First-principles data

Crystal & Symmetry & Case & Method & Remark & Result & experiment \\
\hline
trigonal HgZn2SSe2 & P3m1 & - & HSE06 & - & calculated widest band gap in the vicinity of the Fermi level 1.011 eV; calculated ε(lowest unoccupied) − ε(highest occupied) 1.011 eV & - \\
CdI2 & - & V(Cd)^0 in a sheet, 36-atom simulation cell & HISS & - & calculated widest band gap in the vicinity of the Fermi level 3.455 eV; total spin moment ms of the cell 2 Bohr magnetons; largest local magnetic moment (spin contribution) 0.209 Bohr magnetons & - \\
Al4CO4 & Cmc21 & - & HSE06 & - & calculated widest band gap in the vicinity of the Fermi level 5.183 eV; calculated ε(lowest unoccupied) − ε(highest occupied) 5.183 eV & - \\
ZrGeO4 & I41/a & Re substituting for Ge, 1 in 8 & PBEsol & - & calculated widest band gap in the vicinity of the Fermi level 2.678 eV; calculated ε(lowest unoccupied) − ε(highest occupied) 0.000 eV & - \\
Ga4As3Sb & P1 & - & r2SCAN50 & - & calculated widest band gap in the vicinity of the Fermi level 2.883 eV; calculated ε(lowest unoccupied) − ε(highest occupied) 2.883 eV & GaAs0.75Sb0.25 (alloy, F-43m): band gap = 1.08 eV (film, 300 K, photoemission) \\
orthorhombic Pb7S5SeTe & Imm2 & V(Pb)^0 (site 2 of 7), 28-atom simulation cell & PBEsol & - & calculated widest band gap in the vicinity of the Fermi level 0.392 eV; calculated ε(lowest unoccupied) − ε(highest occupied) 0.000 eV & - \\
orthorhombic InAlPAs & I2_12_12_1 & Ge(Al), 1/8 substitution & HSE06 & - & calculated widest band gap in the vicinity of the Fermi level 1.443 eV; calculated ε(lowest unoccupied) − ε(highest occupied) 0.000 eV & - \\
orthorhombic Ga6AlP4As3 & Imm2 & - & AM05 & - & calculated widest band gap in the vicinity of the Fermi level 1.312 eV; calculated ε(lowest unoccupied) − ε(highest occupied) 1.312 eV & - \\
tetragonal Cd2Hg2ZnS5 & I-4m2 & - & PBEsol0 & - & calculated widest band gap in the vicinity of the Fermi level 2.123 eV; calculated ε(lowest unoccupied) − ε(highest occupied) 2.123 eV & - \\
hexagonal FrScSe2 & P6_3/mmc & Ra(Fr), 1/8 substitution & HISS & - & calculated widest band gap in the vicinity of the Fermi level 2.441 eV; calculated ε(lowest unoccupied) − ε(highest occupied) 0.000 eV & - \\
rhombohedral Ba3MoO6 & R-3 & F(O) (site 1 of 2), 1/24 substitution & r²SCAN & - & calculated widest band gap in the vicinity of the Fermi level 2.553 eV; calculated ε(lowest unoccupied) − ε(highest occupied) 0.174 eV & - \\
TiSn2Pt2Se10 & - & two-dimensional crystal & HSE12 & - & calculated widest band gap in the vicinity of the Fermi level 1.151 eV; calculated ε(lowest unoccupied) − ε(highest occupied) 1.151 eV & - \\
triclinic GaAl2PSb2 & P1 & P(Sb)^0 (site 2 of 4), 24-atom simulation cell & TASK & - & calculated widest band gap in the vicinity of the Fermi level 1.147 eV; calculated ε(lowest unoccupied) − ε(highest occupied) 1.147 eV & - \\
monoclinic Cd3In2GeO8 & Cm & V(O)^0 (site 7 of 8), 28-atom simulation cell & HSE12 & - & calculated widest band gap in the vicinity of the Fermi level 1.886 eV; calculated ε(lowest unoccupied) − ε(highest occupied) 1.886 eV & - \\
beta-Ge3N4 & P6_3/m & Zn(Ge), 1/18 substitution & DD-RSH-CAM & - & calculated widest band gap in the vicinity of the Fermi level 1.335 eV; calculated ε(lowest unoccupied) − ε(highest occupied) 0.000 eV; total spin moment ms of the cell 2 Bohr magnetons; largest local magnetic moment (spin contribution) 0.668 Bohr magnetons & - \\
monoclinic MgCdIn4O8 & C2/m & O(i)^0, 28-atom simulation cell & RS-DDH & - & calculated widest band gap in the vicinity of the Fermi level 2.760 eV; calculated ε(lowest unoccupied) − ε(highest occupied) 2.760 eV & - \\
cubic Mg2HfO4 & Fd-3m & N(O), 12.5% N substitution & r²SCAN & - & calculated widest band gap in the vicinity of the Fermi level 3.526 eV; calculated ε(lowest unoccupied) − ε(highest occupied) 0.000 eV & - \\
orthorhombic Ga6PSb5 & Pmm2 & - & r²SCAN & - & calculated widest band gap in the vicinity of the Fermi level 0.301 eV; calculated ε(lowest unoccupied) − ε(highest occupied) 0.301 eV & - \\
monoclinic YZnGeN3 & Cc & V(N)^0 (next to 1 Ge, 2 Y and 1 Zn), 36-atom simulation cell & DD-r2SCANH & doubtful & calculated widest band gap in the vicinity of the Fermi level 1.423 eV & - \\
In2Ga3N5 & Imm2 & - & DSH & - & calculated widest band gap in the vicinity of the Fermi level 1.878 eV; calculated ε(lowest unoccupied) − ε(highest occupied) 1.878 eV & In2Ga3N5 (alloy, P63mc): band gap = 2.05 eV (film, optical transmission) \\
tetragonal BaAu2O2 & I4_1/amd & H(i)^0, 30-atom simulation cell & revM11 & doubtful: a hybrid seldom loses a moment, so this one has probably kept a false state from its start & calculated widest band gap in the vicinity of the Fermi level 2.017 eV; calculated ε(lowest unoccupied) − ε(highest occupied) 0.000 eV; total spin moment ms of the cell 0.000 Bohr magnetons; largest local magnetic moment (spin contribution) 0.000 Bohr magnetons & - \\
monoclinic Ga2Al5PAs6 & Cm & Ga(Al)^0 (site 5 of 5), 28-atom simulation cell & r2SCANh & - & calculated widest band gap in the vicinity of the Fermi level 2.171 eV; calculated ε(lowest unoccupied) − ε(highest occupied) 2.171 eV & - \\
BaZnCr2O8 & R-3 & neutral Zn-on-Cr antisite, 36-atom cell & DD-r2SCANH & - & calculated widest band gap in the vicinity of the Fermi level 4.288 eV; calculated ε(lowest unoccupied) − ε(highest occupied) 4.288 eV; total spin moment ms of the cell 4 Bohr magnetons; largest local magnetic moment (spin contribution) 0.967 Bohr magnetons & - \\
monoclinic InGaSTe & Pm & Bi(Te) (4-fold site), 1/8 substitution & HSE06 & - & calculated widest band gap in the vicinity of the Fermi level 0.796 eV; calculated ε(lowest unoccupied) − ε(highest occupied) 0.000 eV & - \\